Formula  Space group  Functional  Result  measured
BiCdO2I  P4mm  HSE  calculated minimum direct band gap 3.03 eV  BiCdO2I (alloy, I4/mmm): band gap 2.52 eV (nanostructure, optical absorption edge)
F₆MgPb₂  No. 15  HSE  calculated minimum direct band gap 6.19 eV; mass density 7.14 g/cm3; formation energy with respect to competing phases 17 meV/atom  -
Cu2ZnSiTe4  I-4  HSEsol  calculated minimum direct band gap 1.56 eV; bandgap calculated with spin–orbit coupling (SOC) 1.14 eV; mass density 5.84 g/cm3; formation energy with respect to competing phases -11 meV/atom  Cu2ZnSiTe4 (stannite, I-42m): band gap 1.47 eV (300 K, direct); Cu2ZnSiTe4 (tetragonal): density 5.795 g/cm³ (from X-ray cell); Cu2ZnSiTe4 (tetragonal, I-42m): band gap 1.47 eV
FeO₂Tl  No. 146  HSE  calculated minimum direct band gap 3.17 eV  -
As₂BaO₆  No. 162  HSE  calculated minimum direct band gap 5.83 eV  -
BaNiO₅Sr₃  No. 160  r2SCAN+U  calculated minimum direct band gap 3.06 eV  -
sodium plumbate (Na₂PbO₃)  No. 12  HSE  calculated minimum direct band gap 2.67 eV  -
Ge  P43212  HSE  calculated minimum direct band gap 0.96 eV  -
FLi₅Mg₃MoO₈  No. 146  HSE  calculated minimum direct band gap 4.01 eV  -
H₂O₉Sr₇V₂  No. 71  r²SCAN  calculated minimum direct band gap 1.09 eV  -
Ba₆O₈Zr  No. 225  HSE  calculated minimum direct band gap 4.00 eV; mass density 5.58 g/cm3; formation energy with respect to competing phases 44 meV/atom  -
ScIrTe  F-43m  HSE  calculated minimum direct band gap 0.19 eV  -
AlP  Cmc21  HSE  calculated minimum direct band gap 2.77 eV; mass density 2.28 g/cm3; formation energy with respect to competing phases 53 meV/atom  AlP (cubic, F-43m): density 2.4 g/cm³ (300 K); AlP (zincblende, F-43m): smallest direct gap 3.63 eV (4 K, optical)
Ag₃KO₂  No. 72  r²SCAN  calculated minimum direct band gap 0.94 eV  -
layered α-lithium aluminate  -  HSE  calculated minimum direct band gap 8.56 eV  -
α-ferrous sulfate  No. 63  HSE  calculated minimum direct band gap 4.00 eV; mass density 3.56 g/cm3  density 3.65 g/cm³ (α, CrVO4 type, powder, X-ray density)